r2SCAN run on Ba2TeH2 (space group I4/mmm) finished: volume = 27.0 Å³ per atom
HSE06 run on AgZnInTe3 (space group Cm, no. 8) finished: volume = 32.3 Å³ per atom
LDA run on TiGe2O6 (space group C222) finished: volume = 16.9 Å³ per atom
SevenNet-l3i5 (machine-learned potential) run on MnCo5 (space group Amm2, no. 38) finished: volume = 10.5 Å³ per atom
PET-OMat-S (machine-learned potential) run on Tl2MnSnBr6 (space group R-3, no. 148) finished: volume = 34.3 Å³ per atom
r2SCAN run on Cu21SiGe2 (space group Immm, no. 71) finished: volume = 11.7 Å³ per atom
r2SCAN run on yttrium(III) selenide (space group Fddd, no. 70) finished: volume = 29.1 Å³ per atom
r2SCAN-L run on NbWMo2Si2Ge6 (space group Imm2, no. 44) finished: volume = 15.1 Å³ per atom
r2SCAN+D3(BJ) run on Hf3IrAl3Si2 (space group P-62m, no. 189) finished: volume = 16.2 Å³ per atom
r2SCAN run on α-cristobalite germania finished: volume = 14.7 Å³ per atom [experimental value: GeO2 (P42/mnm): volume = 9.20 Å³/atom (diffraction)]
r2SCAN+D3(BJ) run on Ca6S2OCl6 (space group P-31m) finished: volume = 24.0 Å³ per atom
EAM (force field) run on MoPt2 (space group Cmmm, no. 65) finished: volume = 16.1 Å³ per atom [experimental value: MoPt2 (Immm): volume = 14.77 Å³/atom (diffraction)]